DFT results

When Y<sub>3</sub>NiSi<sub>3</sub> (C2/m) is calculated with r²SCAN (remark: metallic, and in good metals electrons carry most of the heat), the ratio of bulk to shear moduli (K/G) is 1.47, the compressional wave velocity is 6.19 km/s, the transverse wave speed c<sub>T</sub> is 3.70 km/s, the mean sound velocity v<sub>m</sub> is 4.09 km/s, the Debye temperature is 451 K and the minimum lattice thermal conductivity is 1.0 W/mK.
When MgRh<sub>2</sub>P<sub>2</sub> (I4/mmm) is calculated with r²SCAN (remark: metallic, and in good metals electrons carry most of the heat), the ratio of bulk to shear moduli (K/G) is 3.09, the compressional wave velocity is 6.05 km/s, the transverse wave speed c<sub>T</sub> is 2.88 km/s, the mean sound velocity v<sub>m</sub> is 3.23 km/s, the Debye temperature is 392 K and the minimum lattice thermal conductivity is 1.1 W/mK.
When BaAg<sub>2</sub>InGe (Imm2) is calculated with r²SCAN (remark: metallic, and in good metals electrons carry most of the heat), the ratio of bulk to shear moduli (K/G) is 2.24, the compressional wave velocity is 3.45 km/s, the transverse wave speed c<sub>T</sub> is 1.83 km/s, the mean sound velocity v<sub>m</sub> is 2.04 km/s, the Debye temperature is 208 K and the minimum lattice thermal conductivity is 0.46 W/mK.
When LiBa2B5O10 (P21/m) is calculated with r²SCAN, the ratio of bulk to shear moduli (K/G) is 2.23, the compressional wave velocity is 5.61 km/s, the transverse wave speed c<sub>T</sub> is 2.97 km/s, the mean sound velocity v<sub>m</sub> is 3.32 km/s, the Debye temperature is 436 K and the minimum lattice thermal conductivity is 1.3 W/mK.
We ran r2SCAN+U on La<sub>3</sub>Co<sub>2</sub>ScO<sub>9</sub> (P-3m1) and found that its ratio of bulk to shear moduli (K/G) is 1.63, its compressional wave velocity is 7.14 km/s, its transverse wave speed c<sub>T</sub> is 4.15 km/s, its mean sound velocity v<sub>m</sub> is 4.60 km/s, its Debye temperature is 606 K and its minimum lattice thermal conductivity is 1.7 W/mK.
We ran r2SCAN+U on cobalt orthogermanate (Co<sub>2</sub>GeO<sub>4</sub>) (R-3m) and found that its ratio of bulk to shear moduli (K/G) is 2.53, its compressional wave velocity is 7.16 km/s, its transverse wave speed c<sub>T</sub> is 3.64 km/s, its mean sound velocity v<sub>m</sub> is 4.08 km/s, its Debye temperature is 558 K and its minimum lattice thermal conductivity is 1.7 W/mK. In experiments on Co2GeO4 (spinel, Fd-3m), the longitudinal speed of sound is 7.08 km/s (polycrystal) and the transverse speed of sound is 3.55 km/s (polycrystal).
We ran r²SCAN on Sr<sub>2</sub>Au<sub>4</sub>Ge<sub>3</sub>As (P-4m2) (remark: metallic, and in good metals electrons carry most of the heat) and found that its ratio of bulk to shear moduli (K/G) is 3.45, its compressional wave velocity is 3.42 km/s, its transverse wave speed c<sub>T</sub> is 1.57 km/s, its mean sound velocity v<sub>m</sub> is 1.77 km/s, its Debye temperature is 188 K and its minimum lattice thermal conductivity is 0.47 W/mK.
When TlHoTe<sub>2</sub> (R-3m) is calculated with r2SCAN+rVV10, the ratio of bulk to shear moduli (K/G) is 1.63, the compressional wave velocity is 2.95 km/s, the transverse wave speed c<sub>T</sub> is 1.71 km/s, the mean sound velocity v<sub>m</sub> is 1.90 km/s, the Debye temperature is 175 K and the minimum lattice thermal conductivity is 0.34 W/mK.
We ran r²SCAN on V<sub>2</sub>CrFe (P4/mmm) (remark: metallic, and in good metals electrons carry most of the heat) and found that its ratio of bulk to shear moduli (K/G) is 1.27, its compressional wave velocity is 6.05 km/s, its transverse wave speed c<sub>T</sub> is 3.75 km/s, its mean sound velocity v<sub>m</sub> is 4.14 km/s, its Debye temperature is 528 K and its minimum lattice thermal conductivity is 1.4 W/mK.
We ran r²SCAN on ordered Mg<sub>1.5</sub>Zn<sub>3.5</sub>Pd (R-3m) (remark: metallic, and in good metals electrons carry most of the heat) and found that its ratio of bulk to shear moduli (K/G) is 2.02, its compressional wave velocity is 4.73 km/s, its transverse wave speed c<sub>T</sub> is 2.59 km/s, its mean sound velocity v<sub>m</sub> is 2.88 km/s, its Debye temperature is 340 K and its minimum lattice thermal conductivity is 0.87 W/mK.
We ran r2SCAN+rVV10 on PtSnTe<sub>4</sub> (P2/m) (remark: metallic, and in good metals electrons carry most of the heat) and found that its ratio of bulk to shear moduli (K/G) is 1.98, its compressional wave velocity is 2.86 km/s, its transverse wave speed c<sub>T</sub> is 1.57 km/s, its mean sound velocity v<sub>m</sub> is 1.75 km/s, its Debye temperature is 171 K and its minimum lattice thermal conductivity is 0.36 W/mK.
When Fe4O5 (Cmcm) is calculated with r2SCAN+U, the ratio of bulk to shear moduli (K/G) is 2.88, the compressional wave velocity is 7.03 km/s, the transverse wave speed c<sub>T</sub> is 3.43 km/s, the mean sound velocity v<sub>m</sub> is 3.85 km/s, the Debye temperature is 531 K and the minimum lattice thermal conductivity is 1.7 W/mK.
When PtTiF<sub>6</sub> (C2/m) is calculated with r2SCAN+rVV10, the ratio of bulk to shear moduli (K/G) is 2.42, the compressional wave velocity is 3.25 km/s, the transverse wave speed c<sub>T</sub> is 1.68 km/s, the mean sound velocity v<sub>m</sub> is 1.88 km/s, the Debye temperature is 236 K and the minimum lattice thermal conductivity is 0.65 W/mK.
When AgPSe4 (P-1) is calculated with r2SCAN+rVV10, the ratio of bulk to shear moduli (K/G) is 2.03, the compressional wave velocity is 2.34 km/s, the transverse wave speed c<sub>T</sub> is 1.27 km/s, the mean sound velocity v<sub>m</sub> is 1.42 km/s, the Debye temperature is 139 K and the minimum lattice thermal conductivity is 0.29 W/mK.
We ran r2SCAN+rVV10 on SrSc<sub>2</sub>Se<sub>4</sub> (Cmcm) and found that its ratio of bulk to shear moduli (K/G) is 1.85, its compressional wave velocity is 4.84 km/s, its transverse wave speed c<sub>T</sub> is 2.71 km/s, its mean sound velocity v<sub>m</sub> is 3.02 km/s, its Debye temperature is 309 K and its minimum lattice thermal conductivity is 0.68 W/mK.
When Hf<sub>5</sub>Pd<sub>9</sub>P<sub>7</sub> (Amm2) is calculated with r²SCAN (remark: metallic, and in good metals electrons carry most of the heat), the ratio of bulk to shear moduli (K/G) is 2.96, the compressional wave velocity is 4.70 km/s, the transverse wave speed c<sub>T</sub> is 2.27 km/s, the mean sound velocity v<sub>m</sub> is 2.55 km/s, the Debye temperature is 304 K and the minimum lattice thermal conductivity is 0.83 W/mK.
We ran r²SCAN on lutetium arsenate (LuAsO<sub>4</sub>) (I4<sub>1</sub>/amd) and found that its ratio of bulk to shear moduli (K/G) is 2.23, its compressional wave velocity is 5.92 km/s, its transverse wave speed c<sub>T</sub> is 3.13 km/s, its mean sound velocity v<sub>m</sub> is 3.50 km/s, its Debye temperature is 448 K and its minimum lattice thermal conductivity is 1.3 W/mK.
When KBr (Pm-3m) is calculated with r2SCAN+rVV10, the ratio of bulk to shear moduli (K/G) is 1.77, the compressional wave velocity is 3.38 km/s, the transverse wave speed c<sub>T</sub> is 1.92 km/s, the mean sound velocity v<sub>m</sub> is 2.13 km/s, the Debye temperature is 203 K and the minimum lattice thermal conductivity is 0.41 W/mK. In experiments on KBr (Fm-3m), the longitudinal speed of sound is 3.08 km/s (at 298 K) and the Debye temperature is 174 K (calorimetric, limit T to 0 K). In experiments on KBr (rock salt, Fm-3m), the transverse speed of sound is 1.696 km/s (single crystal, 300 K, Hill average of single-crystal constants, ultrasonic pulse).
When Sr2Au3Zn2 (Cmcm) is calculated with r²SCAN (remark: metallic, and in good metals electrons carry most of the heat), the ratio of bulk to shear moduli (K/G) is 3.17, the compressional wave velocity is 3.11 km/s, the transverse wave speed c<sub>T</sub> is 1.47 km/s, the mean sound velocity v<sub>m</sub> is 1.65 km/s, the Debye temperature is 172 K and the minimum lattice thermal conductivity is 0.41 W/mK.
We ran r2SCAN+rVV10 on Y8Ge3Te3Se (R-3m) (remark: metallic, and in good metals electrons carry most of the heat) and found that its ratio of bulk to shear moduli (K/G) is 1.53, its compressional wave velocity is 4.69 km/s, its transverse wave speed c<sub>T</sub> is 2.77 km/s, its mean sound velocity v<sub>m</sub> is 3.07 km/s, its Debye temperature is 301 K and its minimum lattice thermal conductivity is 0.62 W/mK.
When Mn2Co2NiPtGa2 (P-4m2) is calculated with r²SCAN (remark: metallic, and in good metals electrons carry most of the heat), the ratio of bulk to shear moduli (K/G) is 2.12, the compressional wave velocity is 5.34 km/s, the transverse wave speed c<sub>T</sub> is 2.87 km/s, the mean sound velocity v<sub>m</sub> is 3.21 km/s, the Debye temperature is 410 K and the minimum lattice thermal conductivity is 1.1 W/mK.
We ran r²SCAN on LiMgPtSb (F-43m) (remark: metallic, and in good metals electrons carry most of the heat) and found that its ratio of bulk to shear moduli (K/G) is 2.76, its compressional wave velocity is 4.06 km/s, its transverse wave speed c<sub>T</sub> is 2.01 km/s, its mean sound velocity v<sub>m</sub> is 2.25 km/s, its Debye temperature is 261 K and its minimum lattice thermal conductivity is 0.68 W/mK.
When ordered Sn<sub>0.5</sub>Ge<sub>0.5</sub>PO<sub>4</sub> (C2/m) is calculated with r²SCAN, the ratio of bulk to shear moduli (K/G) is 1.63, the compressional wave velocity is 6.08 km/s, the transverse wave speed c<sub>T</sub> is 3.53 km/s, the mean sound velocity v<sub>m</sub> is 3.92 km/s, the Debye temperature is 507 K and the minimum lattice thermal conductivity is 1.4 W/mK.
We ran r²SCAN on zinc antimonate (ZnSb<sub>2</sub>O<sub>6</sub>) (P4<sub>2</sub>/mnm) and found that its ratio of bulk to shear moduli (K/G) is 2.04, its compressional wave velocity is 7.02 km/s, its transverse wave speed c<sub>T</sub> is 3.82 km/s, its mean sound velocity v<sub>m</sub> is 4.26 km/s, its Debye temperature is 565 K and its minimum lattice thermal conductivity is 1.6 W/mK. In experiments on it, the Debye temperature is 539 K (tetragonal trirutile, ceramic, calorimetric, heat capacity).
When Ba<sub>3</sub>Al<sub>2</sub>Sn<sub>4</sub> (C2/m) is calculated with r²SCAN (remark: metallic, and in good metals electrons carry most of the heat), the ratio of bulk to shear moduli (K/G) is 1.55, the compressional wave velocity is 3.63 km/s, the transverse wave speed c<sub>T</sub> is 2.14 km/s, the mean sound velocity v<sub>m</sub> is 2.37 km/s, the Debye temperature is 221 K and the minimum lattice thermal conductivity is 0.43 W/mK.
We ran r²SCAN on Sr<sub>2</sub>Au<sub>3</sub>Sn<sub>6</sub> (P-62m) (remark: metallic, and in good metals electrons carry most of the heat) and found that its ratio of bulk to shear moduli (K/G) is 3.74, its compressional wave velocity is 3.12 km/s, its transverse wave speed c<sub>T</sub> is 1.39 km/s, its mean sound velocity v<sub>m</sub> is 1.57 km/s, its Debye temperature is 155 K and its minimum lattice thermal conductivity is 0.36 W/mK.
When Y3MnGa3Ge2 (P-62m) is calculated with r²SCAN (remark: metallic, and in good metals electrons carry most of the heat), the ratio of bulk to shear moduli (K/G) is 1.54, the compressional wave velocity is 4.96 km/s, the transverse wave speed c<sub>T</sub> is 2.92 km/s, the mean sound velocity v<sub>m</sub> is 3.24 km/s, the Debye temperature is 356 K and the minimum lattice thermal conductivity is 0.82 W/mK.
We ran r²SCAN on MnNi<sub>2</sub>Au (P4/mmm) (remark: metallic, and in good metals electrons carry most of the heat) and found that its ratio of bulk to shear moduli (K/G) is 2.09, its compressional wave velocity is 4.87 km/s, its transverse wave speed c<sub>T</sub> is 2.63 km/s, its mean sound velocity v<sub>m</sub> is 2.94 km/s, its Debye temperature is 371 K and its minimum lattice thermal conductivity is 1.0 W/mK.
We ran r²SCAN on M-gadolinium niobate and found that its ratio of bulk to shear moduli (K/G) is 2.42, its compressional wave velocity is 5.70 km/s, its transverse wave speed c<sub>T</sub> is 2.94 km/s, its mean sound velocity v<sub>m</sub> is 3.30 km/s, its Debye temperature is 421 K and its minimum lattice thermal conductivity is 1.2 W/mK.
When KHC<sub>4</sub>O<sub>4</sub>F<sub>2</sub> (Pbcm) is calculated with r2SCAN+rVV10, the ratio of bulk to shear moduli (K/G) is 2.86, the compressional wave velocity is 3.98 km/s, the transverse wave speed c<sub>T</sub> is 1.94 km/s, the mean sound velocity v<sub>m</sub> is 2.18 km/s, the Debye temperature is 287 K and the minimum lattice thermal conductivity is 0.85 W/mK.
We ran r²SCAN on Na<sub>3</sub>Ca<sub>2</sub>OsO<sub>6</sub> (C2/m) and found that its ratio of bulk to shear moduli (K/G) is 1.63, its compressional wave velocity is 5.66 km/s, its transverse wave speed c<sub>T</sub> is 3.28 km/s, its mean sound velocity v<sub>m</sub> is 3.64 km/s, its Debye temperature is 466 K and its minimum lattice thermal conductivity is 1.3 W/mK.
We ran r²SCAN on Ba<sub>2</sub>BiNbO<sub>6</sub> (C2/m) and found that its ratio of bulk to shear moduli (K/G) is 3.08, its compressional wave velocity is 5.20 km/s, its transverse wave speed c<sub>T</sub> is 2.48 km/s, its mean sound velocity v<sub>m</sub> is 2.78 km/s, its Debye temperature is 331 K and its minimum lattice thermal conductivity is 0.90 W/mK.